Calculated properties

## Mg2In3MnS8 (space group No. 166)
GGA-PBEsol results
magnetic moment: 0.29 Bohr magnetons per atom

## CrTi2SiC4 (space group No. 156), at the lattice parameters of WTi2SiC4
GGA-PBEsol results
magnetic moment: 0.25 Bohr magnetons per atom

## Np2Pt2Sn (space group P4/mbm)
HSE06 results
magnetic moment: 1.59 Bohr magnetons per atom

## Sc2CoVO6 (space group No. 146)
r²SCAN results
magnetic moment: 0.40 Bohr magnetons per atom

## UNi4Sn (space group No. 216)
GGA-PBEsol results
remark: doubtful
magnetic moment: 0.15 Bohr magnetons per atom

## Cr2ZrTi2CN4 (space group No. 44)
HSE06 results
magnetic moment: 0.50 Bohr magnetons per atom

## VSn3S7Se (space group No. 156)
sX-LDA results
magnetic moment: 0.08 Bohr magnetons per atom

## Ru3Ga (space group No. 225)
GGA-PBEsol results
magnetic moment: 0.32 Bohr magnetons per atom

## FeNi2 (space group No. 164)
GGA-PBEsol results
magnetic moment: 1.23 Bohr magnetons per atom
measured: FeNi2 (alloy, Fm-3m): saturation moment per atom 1.444 μB (2 K, SQUID)

## Co3CuAl2 (space group No. 156)
PBEsol+SOC results
magnetic moment: 0.54 Bohr magnetons per atom

## CoPt4 (space group No. 139), (001) biaxial strain, ε = -0.8%
GGA-PBEsol results
magnetic moment: 0.55 Bohr magnetons per atom

## LiCa2RuO6 (space group No. 87), -0.8% [110] uniaxial strain
GGA-PBEsol results
magnetic moment: 0.07 Bohr magnetons per atom